First-principles data

formula	space group	system	method	V/N [A^3/atom]	measured
Ga5Al2Sb7	I-4m2, #119	-	PET-OMat-S (machine-learned potential)	30.1	-
SiH3BrClF	Pnma, #62	-	PET-MAD-S 1.6+D3(BJ) (machine-learned potential)	19.3	-
Cd2CoHgTe4	Pmm2	-	MACE-MPA-0 (machine-learned potential)	33.6	-
Ca3LaRh4Sn8	Cm, #8	at p = 3 GPa	DFT-HSE06	21.6	-
Ti5Ge3C	P63/mcm, #193	-	DFT-PBEsol	14.1	-
InAl2B2Sb4P	Imm2	-	DFT-PBEsol	23.5	-
LiIn3P2Te2	P-4m2, #115	-	DFT-HSE06	28.9	-
TiGeO4	I-4m2, #119	-	CHGNet 0.3.0 (machine-learned potential)	11.4	-
Ti6In2N	P-3m1	at 3 GPa	DFT-PBEsol	15.5	-
Pt2Si3	P-3m1, #164	-	BLYP	17.7	-
Co4Pd4Ni	I4/mmm, #139	-	EAM (force field)	13.0	-
Y2CuAgSe4	C2/m, #12	C2/m-type order, 0% pairs of dissimilar atoms	DFT-HSE06	24.9	-
Pb2ZnTcO6	I4/m, #87	-	DFT-PBEsol	12.3	-
Ta2Si	I4/mcm, #140	ε_[100] = -0.8%, uniaxial	DFT-HSE06	16.0	-
Heusler TiCo2Sn	Fm-3m	+1.5% biaxial strain in the (110) plane	MACE-MPA-0 (machine-learned potential)	14.1	unstrained TiCo2Sn (Fm-3m): volume = 13.91 Å³/atom (diffraction)
TaAg8	I4/mmm, #139	-1.6% biaxial strain parallel to (001)	DFT-PBEsol	16.7	-
Sc2O3	R-3c, #167	-	DFT-HSE06	11.6	Sc2O3 (Ia-3): volume = 11.92 Å³/atom (diffraction)
MoRh2Pt	Pmm2, #25	ε_[010] = +2.25%, uniaxial	vdW-DF-C09	14.5	-
hexagonal HgO	-	-	r2SCAN+rVV10	16.1	HgO (Imm2): volume = 16.13 Å³/atom (diffraction)
Pt4Cu3AgAs8	P-3m1, #164	-	DFT-r2SCAN	17.7	-
ordered YSc0.5In0.5N2	Cmmm, #65	-	DFT-PBEsol	13.2	-
MgIr2Sn2	Pmmn	-	SevenNet-l3i5 (machine-learned potential)	19.3	-
RbCuSe	P63/mmc	-	DFT-PBEsol	25.4	-
ordered Sn1.5Si2Ge2.5C	R3m, #160	-	PET-OMAD-S (machine-learned potential)	20.5	-
SiI3	R-3, #148	-	vdW-DF2	43.6	volume = 40.90 Å³/atom (173 K, diffraction)
SbNS2F6	C2/m	at 1 GPa	PET-OMat-S+D3(BJ) (machine-learned potential)	16.0	-
Cd5HgS3Se3	P3m1, #156	-	SevenNet-l3i5 (machine-learned potential)	28.2	-
rock-salt TiC	Fm-3m	+0.5% uniaxial strain along [110]	MEAM (force field)	10.8	unstrained TiC (Fm-3m): volume = 10.13 Å³/atom (diffraction)
Rb2TlCl5	I4mm, #107	-	DFT-HSE06	35.7	-
Ba2DyBiO6	Fm-3m, #225	at p = 8 GPa	PET-OMat-S (machine-learned potential)	15.6	Ba2DyBiO6 (Fm-3m) at ambient pressure: volume = 15.81 Å³/atom (diffraction)
Fe8Co4PbGe3	P-43m, #215	-	DFT-HSE06	12.9	-
SiGe	Pmma	-	rMS-RPBEl	21.6	-